Calculated properties

With SevenNet-l3i5 (machine-learned potential), we obtain for Ga4Al2N3P3 (P3m1) an elastic constant C44 of 45.07 GPa, a Poisson's ratio (Hill average) of 0.315, a Vickers hardness (empirical estimate) of 6.097 GPa, a longitudinal speed of sound in a polycrystal of 6.042 km/s, a transverse speed of sound in a polycrystal of 3.138 km/s and an elastic Debye temperature of 416.8 K.

With DFT-PBE, we obtain for hexagonal PbS (P63/mmc) a bulk modulus of 53 GPa. Measurements on PbS (Fm-3m) find a bulk modulus of 52.9 GPa.

With PW91, we obtain for Cd4SSeTe2 (Pm) (at 1.5 GPa) a mean electron effective mass of 0.06 electron masses.

Calculations on zincblende AgI (+3% isotropic strain within the (001) plane) with DFT-r2SCAN yield a lowest optical phonon at the zone centre (negative if imaginary) of 87.16 cm⁻¹, a mean electronic relative permittivity of 4.628 and a long-wavelength refractive index (mean over directions) of 2.151. As measured, unstrained AgI (sphalerite, F-43m) has a refractive index of 2.22 (at 589 nm). As measured, unstrained AgI (zincblende, F-43m) has an electronic permittivity of 4.9.

Calculations on orthorhombic MgZn2O3 (Imm2) with DFT-r2SCAN yield a volume of 11.8 Å³ per atom.

Calculations on Dy4CrCd (F-43m) with DFT-PBE yield a volume of 26.7 Å³ per atom.

With r2SCAN+SOC, we obtain for trigonal HfMo5N6 (P-31m) (remark: doubtful: it includes the strain energy of another functional's geometry) a formation energy of -0.66 eV per atom.

Calculations on monoclinic Ir2Cl3Br3 (Pm) with DFT (LDA) yield a volume of 24.0 Å³ per atom.

Calculations on trigonal TaSn2S4Se2 (P-3m1) with PET-OMat-S (machine-learned potential) (remark: doubtful: it includes the strain energy of another functional's geometry) yield a formation energy of -0.50 eV per atom.

Calculations on aragonite CaCO3 (Pnma) with DFT-PBEsol yield a density of 2.987 g/cm³, a mean distance to the nearest neighbour of 1.511 Å, a lattice constant a of 5.658 Å, a lattice constant b of 4.953 Å, a lattice constant c of 7.943 Å and a mean distance from the Ca site to its 12 nearest neighbours of 2.611 Å. In the lab, CaCO3 (Pnma) shows a density of 2930 kg/m³ (orthorhombic, 298 K) and a = 7.15, b = 8.48, c = 4.13 Å (diffraction, on the paper's own axes).

Calculations on tetragonal IrPdGe (P4/nmm) with PW91 yield a formation energy of -0.21 eV per atom.

With PET-MAD-S 1.6 (machine-learned potential), we obtain for tetragonal Hf3ZrO8 (P-42m) a volume of 11.2 Å³ per atom.

With DFT-PBEsol, we obtain for trigonal Cs4PtPdC4 (P-3m1) a calculated band gap of 1.37 eV.

Calculations on a sheet of GeF4 with DFT-PBE yield an ionization potential of 10.64 eV.

Calculations on Ca4BiAs (I4mm) with MACE-MPA-0 (machine-learned potential) yield a lowest optical phonon at the zone centre (negative if imaginary) of 65.28 cm⁻¹.

Calculations on MoReS4 (Cm) with optB88-vdW yield a density of states within about 0.2 eV of the Fermi level of 0.447 states/eV per atom.